First-principles data

r2SCAN gives double perovskite Sr2ScSbO6 (space group P2_1/c) an E_f of -2.96 eV per atom.
r2SCAN+rVV10 gives a (01-12)-oriented Li3Sr2Bi surface (space group R-3m) a vacuum work function of 2.46 eV.
r2SCAN gives LiZr2TaC2O2 (space group R-3m) an E_f of -1.92 eV per atom.
r2SCAN predicts that CsKLi2Mn4As4 (space group P4mm) has a rigidity modulus of 18 GPa and a modulus of elasticity of 42 GPa.
r2SCAN+rVV10 predicts that AgGa3Te5 (space group P2_13) has a K0 of 24 GPa.
r2SCAN gives Ag23SnTcSb7O32 (space group C2) an E_f of -0.79 eV per atom.
r2SCAN predicts that Co2Cr3O12 (space group R-3) has a total magnetic moment per atom of 0.00 μ_B/atom.
As measured, MoO3 (orthorhombic alpha-MoO3, Pnma) has a smallest direct gap of 3.2 eV (nanostructure, diffuse reflectance spectroscopy). HSE06 predicts that MoO3 (molybdic anhydride) (space group Pcca) has a calculated minimum vertical gap between the valence and conduction bands of 2.80 eV.
r2SCAN predicts that CsK6Lu7Hf5O24 (space group C2/m) has a calculated minimum vertical gap between the valence and conduction bands of 4.44 eV.
r2SCAN predicts that Ni2FeS3 (space group Imm2) has a cell volume per atom of 16.6 Å³/atom.
r2SCAN+U gives Bi14Mg3Ni5As2O48 (space group Cmmm) a cell volume per atom of 12.2 Å³/atom.
HSE06 predicts that ordered Sn0.2Ge0.4Si0.4 (space group C2) has a calculated energy band gap of 0.99 eV.
HSE06 gives Cs2BeI4 (space group P2_1/m) a calculated energy band gap of 4.97 eV.
r2SCAN predicts that a (211)-oriented Zr2Ru3OsSi2 surface (space group Pn-3m) (remark: may be polar) has a surface energy per unit area of 2.57 J m⁻².
HSE06 predicts that BaAl4O7 (space group Pmn2_1) has a smallest HSE06 direct gap between the first and second conduction bands near the band edge (up to 5 eV) of 1.09 eV.
r2SCAN predicts that Sc2Fe2I (space group P63/mmc) has an E_f of -0.33 eV per atom.